Computed values

r²SCAN gives the (101̄7) surface plane of rhombohedral Al₃Y₂Si [R3̄m] a work function φ of 3.27 eV.
r²SCAN predicts that tetragonal GaNiNb₄ [P4/mcc] has an enthalpy of formation of -0.24 eV per atom.
HSE gives phase III thallium mononitrate a smallest HSE06 direct gap between the first and second conduction bands near the band edge (up to 5 eV) of 0.00 eV.
LDA predicts that fluorine at an interstitial site in monoclinic Ir₂La₂Si [C2/c] has a binding energy of a single interstitial F atom of 4.03 eV, a partial atomic volume of a single added F atom of 9.4 Å^3 and a M_tot(host cell + one F atom) − M_tot(host cell) of 0.00 μB.
r²SCAN predicts that cubic SnBi₁₂O₂₀ [I23] has a volume of 16.4 Å3/atom.
HSE gives rhombohedral BiSb₃Te₆ [R3m] a calculated minimum direct energy gap of 0.59 eV. Experimentally, BiSb3Te6 (alloy, R-3m) has a band gap of 0.17 eV (FTIR absorption edge).
the RPA on formation and cohesion (on r2SCAN's orbitals) gives monoclinic ZnPt₈Pd₂ [C2/m] a formation energy from exact exchange plus RPA correlation (EXX+RPA) of -0.15 eV per atom and a cohesive energy in the random-phase approximation of 4.96 eV per atom.
r2SCAN+rVV10 gives monoclinic Pd₆Sr₂Sb [C2/m] an enthalpy of formation of -0.60 eV per atom.
r²SCAN gives Lu12Y11AgO24(O2)12 [Cm] (remark: the magnetic order is undecided) a magnetic moment of 0.03 μ_B/atom.
r²SCAN predicts that orthorhombic GaCa₂Si [Amm2] has a theoretical density of 2.96 g cm⁻³, an energy relative to the most stable decomposition products of -17 meV atom⁻¹, a cohesive energy E_c of 3.52 eV per atom and a D(E_F) of 0.28 per eV per atom.
r2SCAN+rVV10 predicts that triclinic SbTe₂F₆ [P1̄] has a magnetic moment of 0.00 μ_B/atom.
r²SCAN gives the (010) surface plane of orthorhombic GaZr₃C [Cmcm] an E_ad (intact H₂O, r2SCAN) of -1.07 eV.
r2SCAN+U gives a neutral missing vanadium atom in monoclinic VSbO₅ [C2/c] (V-rich conditions) an E_f of 12.05 eV.
r2SCAN+rVV10 gives CaZrV2O8 [C2/c] an enthalpy of formation of -3.12 eV per atom.
the study of doping limits (r2SCAN+rVV10, against HSE06's band edges) gives monoclinic Pb(SCN)₂ (lead sulfocyanate) [C2/c] an n-type doping limit (E_CBM − E_F) of 1.43 eV.
HSE06, as a correction to r2SCAN+rVV10 predicts that the (111̄) surface plane of monoclinic SnRb₂TeSe₂ [C2/m] (remark: about 0.6 eV more on a face of like energy) has a HSE06 E_vac − E_VBM at the most stable surface of 4.98 eV and a HSE06 electron affinity of 2.75 eV.